At the r2SCAN meta-GGA level, Y$_{2}$Cr$_{2}$Al$_{2}$O$_{9}$ (#55) shows a largest atomic spin magnetic moment of 2.820 Bohr magnetons. At the r2SCAN meta-GGA level, MnSnCl$_{6}$ (#146) (+3% biaxial strain in the (0001) plane) shows a largest atomic spin magnetic moment of 4.419 Bohr magnetons. According to DFT (PBEsol), HfV$_{3}$O$_{8}$ (#47) (+4.5% biaxial strain in the (001) plane) has a largest atomic spin magnetic moment of 1.150 Bohr magnetons and an average in-plane normal stress (+ tensile, − compressive) of 20.57 GPa. At the r2SCAN meta-GGA level, Ba3VRh2O9 (P63/mmc) shows a largest atomic spin magnetic moment of 0.310 Bohr magnetons. At the r2SCAN meta-GGA level, Na2Mn3TaO8 (P63mc) shows a largest atomic spin magnetic moment of 3.810 Bohr magnetons. At the DFT-LDA level, KLiMn3O6 (C2) (at 12 GPa) shows a largest atomic spin magnetic moment of 3.241 Bohr magnetons. At the DFT (PBE) level, MgY$_{4}$Ni (#216) shows a largest atomic spin magnetic moment of 0.000 Bohr magnetons. At the WC level, CrBr3 (R-3) (-0.5% uniaxial strain along [1-100]) shows a largest atomic spin magnetic moment of 3.087 Bohr magnetons. As measured, unstrained CrBr3 (rhombohedral BiI3 type, R-3) has an ordered moment of 2.83 μB (for Cr, polarized neutron diffraction). At the WC level, LaCrO3 (Pm-3m) (remark: not the ground state) shows a largest atomic spin magnetic moment of 2.200 Bohr magnetons. Experiment gives LaCrO3 (Pnma) an ordered moment of 2.8 μB (powder, for Cr, neutron diffraction). At the PBE+U level, VMn6SbO12 (C2/m) shows a largest atomic spin magnetic moment of 4.040 Bohr magnetons. According to PBE+U, NaFe$_{2}$AgF$_{7}$ (#74) has a largest atomic spin magnetic moment of 4.430 Bohr magnetons. At the DFT (PBE) level, HfFe$_{6}$Ge$_{6}$ (#191) shows a largest atomic spin magnetic moment of 1.990 Bohr magnetons. Measurements on it find an ordered moment of 1.9 μB (for Fe, powder neutron diffraction at low temperature). At the DFT (PBEsol) level, R-phase bismuth ferrite (-1.5% biaxial strain in the (0001) plane) shows a largest atomic spin magnetic moment of 3.586 Bohr magnetons, a strain energy of 5.668 meV atom⁻¹ and an average in-plane normal stress (+ tensile, − compressive) of -4.803 GPa. Measurements on BiFeO3 (R3c) find an ordered moment of 3.9 μB (for Fe, give or take 0.2, including the spin that spreads onto neighbouring oxygen, at 5 K, by inelastic neutron scattering, on a single crystal). According to r2SCANh, zincochromite (zinc chromite) (-2.4% biaxial strain in the (001) plane) (remark: not the ground state) has a largest atomic spin magnetic moment of 2.440 Bohr magnetons. According to DFT (PBE), La$_{2}$FeAlO$_{6}$ (#123) (at 20 GPa) (remark: doubtful) has a largest atomic spin magnetic moment of 1.931 Bohr magnetons. At the HSE06 hybrid DFT level, WMoO5 (C2/m) (C2/m order with 86% unlike pairs) shows a largest atomic spin magnetic moment of 1.081 Bohr magnetons.